When cubic Lu<sub>4</sub>PtGa<sub>12</sub> [Im-3m] is calculated with r2SCAN, the magnetic moment is 0.00 μB per atom.
When tetragonal VSi<sub>2</sub>O<sub>6</sub> [P4<sub>2</sub>/mnm] is calculated with PBE, the formation energy is -2.46 eV per atom.
When MnO2 [C2/m] is calculated with r2SCAN+U, the largest atomic moment is 2.71 μB, the magnetisation is 0.37 T and the lead of parallel spins over the best other order is -12 meV per magnetic atom. As measured, MnO2 (rutile, P42/mnm) has an ordered moment of 2.34 μB (for Mn, neutron scattering).
We ran r2SCAN linear response on rhombohedral NiCoO<sub>3</sub> [R3] (transition: Curie) and found that its Curie-Weiss temperature by linear response is 123 K, its magnon bandwidth by linear response is 599 meV and its spin-wave stiffness by linear response is 322 meV Å².
We ran r2SCAN+rVV10 on Cs2HgSn [Cmcm] and found that its volume is 44.6 Å³ per atom.
We ran PBE on cubic Ca<sub>3</sub>BiI<sub>3</sub> [Pm-3m] and found that its magnetic moment is 0.00 μB per atom.
We ran a study of an altermagnet's splitting in HSE06 (with r2SCAN+rVV10's k-mesh correction) on LiMnScSe3 [P6322] and found that its mean altermagnetic splitting in HSE06 is 0.091 eV.
We ran HSE06 on rhombohedral LiAuF<sub>6</sub> [R-3] and found that its calculated band gap is 4.29 eV.